Simulation summary

PET-OMAD-S (machine-learned potential) run on Al2Mo in Fmmm, No. 69 finished: volume = 15 Å³/atom
EAM (force field) run on TaCoAl in Cmmm (remark: doubtful: it relaxed to a cell whose proportions differ from the given one's by over 8%) finished: volume = 15 Å³/atom
PBE run on NbSiC2 in P3m1, No. 156, biaxial ε_∥ = -0.8%, (0001) plane finished: volume = 12 Å³/atom
MACE-MPA-0 (machine-learned potential) run on Mn2Fe2PdNi3 in Pmmm, +0.75% uniaxial strain along [010] finished: volume = 12 Å³/atom
PBE run on zinc blende GaN in F-43m, No. 216 finished: volume = 12 Å³/atom; vs experiment: GaN (P63mc): volume 11.52 Å³/atom (diffraction)
EAM (force field) run on FeCo2 in P-6m2, +2.4% biaxial strain in the (0001) plane finished: volume = 12 Å³/atom
PBE run on Tl4AgAlH8 in Cmmm, No. 65 finished: volume = 18 Å³/atom
vdW-DF-cx run on ordered MnSe0.5Te0.5 in P2/m, No. 10 finished: volume = 21 Å³/atom
PET-MAD-S 1.6 (machine-learned potential) run on WC-type NbN in P-6m2, No. 187, +1% [1-100] uniaxial strain finished: volume = 11 Å³/atom; vs experiment: unstrained NbN (P-6m2): volume 10.44 Å³/atom (diffraction)
PBE+D3 run on demicheleite-(Cl) (BiSCl) in Pnma finished: volume = 26 Å³/atom; vs experiment: volume 25.79 Å³/atom (diffraction)
LDA run on B2 CoAl finished: volume = 11 Å³/atom
PET-OMAD-S (machine-learned potential) run on GeSi7 in Cmm2, at 3 GPa finished: volume = 21 Å³/atom
PET-OMAD-S+D3(BJ) (machine-learned potential) run on Cu2Al2S3Se in C2 finished: volume = 18 Å³/atom
PBE+D3(BJ) run on Sb2AsPF in C2/m finished: volume = 22 Å³/atom
PBE run on Mg2CdPCl3 in P4/mmm, No. 123 finished: volume = 22 Å³/atom
PBE+D3(BJ) run on VPtS4 in P2/m, No. 10 finished: volume = 17 Å³/atom